Simulation summary

With r²SCAN0, we obtain for C15 Rh₂Lu a volume per atom of 16.7 Å³ per atom. Measurements on it find a volume of 16.58 Å³/atom (diffraction).
With revPBE, we obtain for BaHo2CuO5 in Pnma (remark: 4f levels left out) a calculated direct band gap of 0.88 eV.
Calculations on cubic intermetallic HfMo₂ in Fd3̄m with DFT-r2SCAN yield a heat of formation of -0.17 eV/atom. In the lab, it shows a formation enthalpy of -19.2 kJ/mol (powder, high-temperature direct synthesis calorimetry).
Calculations on rhombohedral gadolinium ferroborate (GdFe₃(BO₃)₄) in R32 with DFT-PBE yield a bulk elastic modulus of 156 GPa.
Calculations on cubic lanthanum selenide (La₃Se₄) in I4̄3d with r²SCAN0 yield a magnetic moment of 0.00 Bohr magnetons per atom.
With revPBE, we obtain for spinel ZnGa2O4 in Fd-3m (remark: without LO-TO splitting) a highest Γ-point phonon frequency of 647 1/cm. In experiments on it, the highest zone-centre phonon is 714 cm⁻¹ (Raman).
Calculations on hP12-tungsten diboride in P6₃/mmc with r²SCAN, corrected for spin-orbit coupling yield a heat of formation of -0.31 eV/atom.
With DFT-r2SCAN, we obtain for rhombohedral nickel subsulphide a heat of formation of -0.43 eV/atom. Measurements on it find a formation enthalpy of -216.31 kJ/mol (298 K).
Calculations on rhombohedral vanadium trichloride (VCl₃) in R3̄ with PET-OMat (a learned potential that was trained on PBE), at its own relaxed structure and not DFT's yield a heat of formation of -1.25 eV/atom. In experiments on VCl3 (R-3), the formation enthalpy is -573 kJ/mol (298 K).
With vdW-DF3-opt2, we obtain for orthorhombic cesium lead tribromide (remark: it relaxed far from the starting structure) a unit cell dimension a of 8.518 Å, a unit-cell edge length b of 11.757 Å and a lattice constant c of 7.785 Å. When CsPbBr3 (Pnma) is measured, a = 5.874 Å (perovskite, on the paper's own axes).
Calculations on trigonal strontium bismuth oxide (SrBi₂O₆) in P3̄1m with r²SCAN+D3 yield a unit cell dimension a of 5.562 Å and a lattice constant c of 5.315 Å. Experimentally, SrBi2O6 (P-31m) has a = 5.541, c = 5.34 Å (diffraction).
Calculations on CsCl-type CdTm in Pm3̄m with BEEF-vdW yield an orientation-averaged shear modulus G of 27.2 GPa, a Young's modulus (isotropic average) of 70.7 GPa, a Poisson coefficient ν in the isotropic approximation of 0.300, an elastic stiffness coefficient c11 of 75.6 GPa, an elastic stiffness coefficient c12 of 50.7 GPa and an elastic stiffness coefficient c13 of 50.7 GPa.
With vdW-DF-cx, we obtain for half-Heusler titanium nickel stannide in F4̄3m a heat of formation of -0.57 eV/atom.
With AM05, we obtain for mullite-type Mn₂BiO₅ (remark: in its own antiferromagnetic order) a magnetic moment of 0.00 Bohr magnetons per atom.
Calculations on monoclinic Nb₂Cs₃AsSe₁₁ in Cc with RPBE yield a volume per atom of 39.3 Å³ per atom. In the lab, Nb2Cs3AsSe11 (Cc) shows a volume of 31.08 Å³/atom (diffraction).
Calculations on cubic intermetallic LaTi₂Al₂₀ in Fd3̄m with DFT-PBE yield a unit cell dimension a of 14.754 Å. Experimentally, LaTi2Al20 (Fd-3m) has a = 14.771 Å (298 K, diffraction).
With vdW-DF2, we obtain for orthorhombic GaGd₄SbS₉ in Aea2 a heat of formation of -1.69 eV/atom.
Calculations on rhombohedral BFO with vdW-DF-cx (remark: in its own antiferromagnetic order) yield a magnetic moment of 0.00 Bohr magnetons per atom. In the lab, BiFeO3 (perovskite) shows a saturation moment per atom of 0.01 μB (in a saturating field, 5 K, weak ferromagnetism of canted antiferromagnet, epitaxial film, SQUID magnetometry).
Calculations on CuHg(SeO3)2 in P21/c (on the r2SCAN structure) with HISS yield a calculated direct band gap of 4.75 eV.
With rVV10, we obtain for tetragonal intermetallic ZrAu₂ in I4/mmm a unit cell dimension a of 3.624 Å and a lattice constant c of 8.946 Å. When it is measured, a = 3.544, c = 8.732 Å (MoSi2 type).
With HSEsol, we obtain for orthorhombic lanthanum orthoferrite a calculated E_g of 3.54 eV.
With DFT-r2SCAN, we obtain for filled skutterudite Fe₄PrP₁₂ an elastic stiffness coefficient c33 of 347 GPa, an elastic stiffness coefficient c44 of 125 GPa and an elastic stiffness coefficient c66 of 125 GPa.
Calculations on pyrite-type manganese diselenide (r²SCAN-relaxed geometry) with DFT-HSE06 yield a calculated direct band gap of 1.87 eV.
With rev-vdW-DF2, we obtain for rhombohedral tetracesium lead hexabromide a heat of formation of -1.63 eV/atom.
Calculations on tephroite (manganese(II) orthosilicate) with HSEsol yield a calculated direct band gap of 3.68 eV.
With r²SCAN0, we obtain for BiO(IO3) in Pca21 (on the r2SCAN+rVV10 structure) a calculated E_g of 4.53 eV. As measured, it has an optical gap of 3.17 eV (powder, indirect, hydrothermal 72 h, 52 nm crystallites, diffuse reflectance Tauc plot).
With DFT-PBE, we obtain for Al in Fm-3m a longitudinal velocity of sound of 6.60 km s⁻¹, a shear wave velocity of 3.32 km s⁻¹ and a Debye temperature θ_D of 435 K. As measured, it has a longitudinal speed of sound of 6220 m/s, a transverse speed of sound of 3.13 km/s (fcc, resonant ultrasound spectroscopy) and a Debye temperature of 390 K (fcc, 298 K).
With B3LYP, we obtain for chalcopyrite CdSnAs2 in I-42d an elastic stiffness coefficient c33 of 69.9 GPa, an elastic stiffness coefficient c44 of 29.7 GPa and an elastic stiffness coefficient c66 of 31.5 GPa.
With r²SCAN+D4, we obtain for tetragonal mercury(I) fluoride (HgF) in I4/mmm a volume per atom of 18.2 Å³ per atom. Experiment gives it a volume of 18.25 Å³/atom (diffraction).
Calculations on o-silicon monophosphide with RPBE (remark: it relaxed far from the starting structure) yield a heat of formation of -0.19 eV/atom. Experimentally, SiP (Cmc21) has a formation enthalpy of -61.9 kJ/mol (298 K).
Calculations on L21 GaMnNi₂ with r²SCANh yield a magnetic moment of 1.48 Bohr magnetons per atom. In experiments on it, the saturation moment per atom is 1.05 μB.
With r²SCAN0, we obtain for A15 AuNb₃ a volume per atom of 17.6 Å³ per atom. Experiment gives it a volume of 17.73 Å³/atom (diffraction).